Computed values

The (110) surface of 3C-silicon carbide (slab thickness 15.5 Å, H-passivated) was studied in HSE06@PBE, where its theoretical energy band gap equals 2.61 eV. In the lab, bulk SiC (β (cubic, 3C), F-43m) shows a band gap of 2.3 eV.

The (010) surface of MgZnO2 [C2/m] (4.5 Å film) was studied in HSEsol, where its theoretical energy band gap equals 1.61 eV. Experiment gives Mg0.5Zn0.5O (alloy) a band gap of 4.5 eV (film).

B1 indium nitride was studied in r2SCAN+D4, where its theoretical energy band gap equals 0.48 eV. Measurements on InN (phase not stated) find a band gap of 0.7 eV (approximate, revised value).

Within r2SCAN+rVV10, a 2D sheet of GeBi2S2Te2 [No. 160] (1 layer thick) is found to have a theoretical energy band gap of 0.24 eV.

Within PBE0@PBE, ordered Cd0.5Hg0.5SbS2Cl [No. 31] is found to have a theoretical energy band gap of 2.96 eV.

MgZn2O3 [Imm2] was studied in HSE06@PBE, where its theoretical energy band gap equals 3.15 eV. As measured, MgZn2O3 (alloy, P63mc) has a band gap of 3.99 eV (film, optical transmission).

The (11-20) surface of Sn2GeSeTe2 [No. 156] (thickness t = 4.3 Å) was studied in revTPSS, where its theoretical energy band gap equals 0.91 eV.

The (11-20) surface of ordered Ga0.5In0.5As0.5Sb0.5 [No. 160] (thickness t = 8.8 Å) was studied in DFT (PBE), where its theoretical energy band gap equals 0.71 eV.

Within hybrid DFT (HSE06), a slab cut parallel to the (11-20) plane of ordered GaP0.5Sb0.5 (approximately 8 Å thick, {110} in cubic notation, with arsenic replacing the outermost antimony) is found to have a theoretical energy band gap of 1.59 eV.

Within DFT (r2SCAN), ZrHfCu [No. 12] is found to have a theoretical energy band gap of 0.00 eV.

tetragonal strontium hafnate was studied in PW91, where its theoretical energy band gap equals 4.18 eV. When SrHfO3 (cubic perovskite, Pm-3m) is measured, the band gap is 6.1 eV.

The (001) surface of ZnS [P42/mnm] (7.6 Å film) was studied in DFT (PBE), where its theoretical energy band gap equals 2.66 eV. Experimentally, bulk ZnS (β, zincblende, F-43m) has a band gap of 3.84 eV.

Within DFT (PBEsol), the (001) surface of CoFe4 [No. 139] (thickness t = 14.1 Å) is found to have a theoretical energy band gap of 0.00 eV.

A slab cut parallel to the (110) plane of cesium hexabromoplatinate (around 8 angstroms thick, outermost bromine swapped out for hydrogen) was studied in hybrid DFT (HSE06), where its theoretical energy band gap equals 3.70 eV.

MoSTe [No. 160] was studied in DFT (r2SCAN), where its theoretical energy band gap equals 0.57 eV.

A 2D sheet of skippenite (Bi2Se2Te) [No. 166] (1 layer thick) was studied in PBE+D3(BJ), where its theoretical energy band gap equals 1.18 eV. As measured, bulk Bi2Se2Te (alloy, R-3m) has a band gap of 0.25 eV (ARPES at 10-80 K).

Within HSE06@PBE, a sheet of beta-GaSe [P63/mmc] (2 layers) is found to have a theoretical energy band gap of 2.24 eV. When GaSe (P63/mmc) is measured, the band gap is 2.3 eV (film, 3 layers, 77 K, scanning tunnelling spectroscopy).

Within HSE06+D3(BJ), the (110) surface of cubic KBH4 [F-43m] (7.1 Å film) is found to have a theoretical energy band gap of 6.17 eV.

The (100) surface of ordered AlAs0.8Sb0.2 [No. 119] (thickness t = 6.1 Å) was studied in DFT (PBEsol), where its theoretical energy band gap equals 0.00 eV.

Within DFT (r2SCAN), the (110) surface of alpha-tin (slab thickness 4.7 Å, H-passivated) is found to have a theoretical energy band gap of 1.59 eV. When bulk Sn (α (gray tin), Fd-3m) is measured, the band gap is 0.0 eV (zero-gap).

Within DFT (PBEsol), MoSeTe [No. 160] is found to have a theoretical energy band gap of 0.53 eV.

Sc2O2Se [I4/mmm] was studied in DFT (PBE), where its theoretical energy band gap equals 1.19 eV.

A 2D sheet of indium monotelluride [No. 160] (3-layer) was studied in hybrid DFT (HSE06), where its theoretical energy band gap equals 1.29 eV. In experiments on InTe (P63/mmc), the band gap is 1.8 eV (film, 2 layers, scanning tunnelling spectroscopy).

Within HSE06@PBE, corundum-type indium(III) oxide [No. 167] is found to have a theoretical energy band gap of 2.46 eV. In the lab, it shows a band gap of 3.0 eV (corundum type, approximate).

SrSi2 [P4332] was studied in r2SCAN+D4, where its theoretical energy band gap equals 0.00 eV. Experimentally, SrSi2 (P4332) has a band gap of 0.04 eV (infrared optical conductivity).

Within HSE06@PBE, a 2D sheet of orthorhombic tin monoselenide [No. 62] (1 layer thick) is found to have a theoretical energy band gap of 1.29 eV. Measurements on SnSe (alpha phase monolayer, staggered black-phosphorus type, Pnma) find a band gap of 2.12 eV (monolayer, film, 4.2 K, scanning tunneling spectroscopy).

Within DFT (LDA), Cd5S4Te [R3m] is found to have a theoretical energy band gap of 0.00 eV. Experiment gives CdS0.8Te0.2 (alloy) an optical gap of 2.0 eV (film, direct allowed transition, Tauc plot).

The (11-20) surface of SrGaSiH [P3m1] (6.3 Å film) was studied in DFT (r2SCAN) (remark: doubtful: the gap is so narrow that the bands may be crossed or inverted), where its theoretical energy band gap equals 0.09 eV.

Within hybrid DFT (HSE06), a 2D sheet of In6TeS5 is found to have a theoretical energy band gap of 2.50 eV.

Within DFT (LDA), the (100) surface of LAO [No. 140] (thickness t = 10.8 Å) is found to have a theoretical energy band gap of 3.49 eV. Measurements on bulk LaAlO3 (perovskite) find a band gap of 5.6 eV (d-state bandgap).

Within PW91, the (101) surface of C16 Zr2Ni [I4/mcm] (10.2 Å film) is found to have a theoretical energy band gap of 0.00 eV. When bulk Zr2Ni (I4/mcm) is measured, the band gap is 0 eV (a metal, no gap).

A sheet of Mo4Se5S3 [Cm] (2 layers) was studied in r2SCAN+rVV10, where its theoretical energy band gap equals 1.24 eV.